Computed values

compound, space group, case, observed, theory, remark, result
HfSe2, Pca21, -, "HfSe2 (1T, P-3m1): smallest direct gap 2.02 eV (reflectivity)", DFT (LDA), -, theoretical minimum direct energy gap 1.050 eV
zircon-type ytterbium vanadate, -, -, "optical gap 3.79 eV (at an unstated temperature, by optical absorption, on a single crystal)", DFT-HSE06, 4f levels left out, theoretical minimum direct energy gap 4.537 eV; G_VRH 60.48 GPa; Young's modulus E in the Hill approximation 160.4 GPa; c11 275.8 GPa; c12 58.97 GPa; c13 97.87 GPa
CsKIn2O2, "Cm, monoclinic", -, -, optB88-vdW, -, theoretical minimum direct energy gap 1.466 eV
CdZrN2, "I41/amd, tetragonal", -, -, DFT-HSE06, -, theoretical minimum direct energy gap 2.725 eV
TiGeO4, "I-4, tetragonal", +0.75% biaxial strain in the (001) plane, -, DFT-HSE06, -, theoretical minimum direct energy gap 6.342 eV
CSe2 (carbon diselenide), "P42/mnm, tetragonal", at 3 GPa, -, optB86b-vdW, -, theoretical minimum direct energy gap 1.663 eV
CsCl-type caesium bromide, "Pm-3m, cubic", -2.4% biaxial strain in the (110) plane, "unstrained CsBr (CsCl type, Pm-3m): band gap 7.3 eV (mostly low-temperature values)", GW (G₀W₀@r²SCAN), -, theoretical minimum direct energy gap 7.008 eV
Pb7S3Se3Te, R3m, +2% biaxial strain in the (0001) plane, -, MS-PBEl, -, theoretical minimum direct energy gap 0.553 eV
LiLuO2, "I41/amd, tetragonal", -, -, r²SCANh, -, theoretical minimum direct energy gap 5.557 eV
Al5Ga3N8, "C222, orthorhombic", -, -, DFT (LDA), -, theoretical minimum direct energy gap 2.267 eV
In2ZrBr6, "R-3, rhombohedral", -, -, DSH, -, theoretical minimum direct energy gap 3.585 eV
In2Sb2STe5, -, "freestanding sheet, on the lattice of Bi2Sb2STe5", -, DFT-HSE06, -, theoretical minimum direct energy gap 0.236 eV
La2Y2O4I3Br, "I4mm, tetragonal", on the lattice of La2Bi2O4I3Br, -, r²SCAN+D3(BJ), -, theoretical minimum direct energy gap 4.009 eV
TlVF8, Amm2, +1% uniaxial strain along [001], -, DFT-PBEsol, -, theoretical minimum direct energy gap 2.032 eV
TeAsCl, P3m1, -, -, HSE06+D3, -, theoretical minimum direct energy gap 1.833 eV; G_VRH 16.87 GPa; Young's modulus E in the Hill approximation 41.38 GPa; c11 81.73 GPa; c12 17.84 GPa; c13 10.05 GPa
CsLaSTe, "R3m, rhombohedral", -, -, DFT-HSE06, -, theoretical minimum direct energy gap 2.838 eV
Ga2O3 (gallium sesquioxide), "Cmcm, orthorhombic", on the lattice of Al2O3, "unstrained Ga2O3 (β, C2/m): smallest direct gap 4.9 eV (ARPES)", evGW0@r²SCAN, -, theoretical minimum direct energy gap 5.361 eV
C4Br4S3, P-1, +0.75% biaxial strain in the (010) plane, -, DSH, -, theoretical minimum direct energy gap 4.125 eV
Zn2InAl3O8, "Cm, monoclinic", -, -, HSE06@PBE, -, theoretical minimum direct energy gap 4.152 eV
C16H22N2O4S, "P1, triclinic", at 2 GPa, -, HSE06+D3(BJ), -, theoretical minimum direct energy gap 2.103 eV; harmonic mean of the directional hole effective masses 0.987 m₀
BiNbO4 (bismuth orthoniobate), "P2/c, monoclinic", -, "BiNbO4 (P-1): band gap 3.36 eV (powder, diffuse reflectance)", DFT-HSE06, -, theoretical minimum direct energy gap 3.336 eV
Sn4SeS3, "Pm, monoclinic", -2.4% biaxial strain in the (010) plane, "SnS0.75Se0.25 (alloy, orthorhombic, Pnma): smallest direct gap 1.2 eV (film, UV-Vis transmission)", DFT-r2SCAN, -, theoretical minimum direct energy gap 0.797 eV
KLuO2, "P63/mmc, hexagonal", -, -, PBEsol0, -, theoretical minimum direct energy gap 5.919 eV
SbPbF7, "P-1, triclinic", at 2 GPa, -, DD-RSH-CAM+SOC, -, theoretical minimum direct energy gap 7.722 eV
Kr, Fm-3m, at 2 GPa, "Kr (solid, Fm-3m) at ambient pressure: band gap 11.6 eV (single crystal)", HISS, -, theoretical minimum direct energy gap 9.486 eV; optical transition energy (median) 14.61 eV
RbNa2P, Pmmn, -, -, SOGGA11-X, -, theoretical minimum direct energy gap 2.177 eV
K2PdHg2Cl8, C2/m, +3% biaxial strain in the (100) plane, -, AM05, -, theoretical minimum direct energy gap 1.857 eV
YAgS2, "C2/m, monoclinic", -, -, DFT-PBEsol, -, theoretical minimum direct energy gap 1.954 eV
AlGaP2Te4Se4, P1, -, -, DFT-HSE06, -, theoretical minimum direct energy gap 1.485 eV
Xe (xenon), "Im-3m, cubic", at 0.5 GPa, Xe (Fm-3m) at ambient pressure: band gap 9.3 eV (exciton series limit in absorption and reflection), LMBJ, -, theoretical minimum direct energy gap 8.824 eV
Mg8SeTe7, Fmm2, +0.75% biaxial strain in the (100) plane, -, DFT-r2SCAN, -, theoretical minimum direct energy gap 2.852 eV
YScTl2Se4, "P2/m, monoclinic", -, -, PBE0, -, theoretical minimum direct energy gap 2.271 eV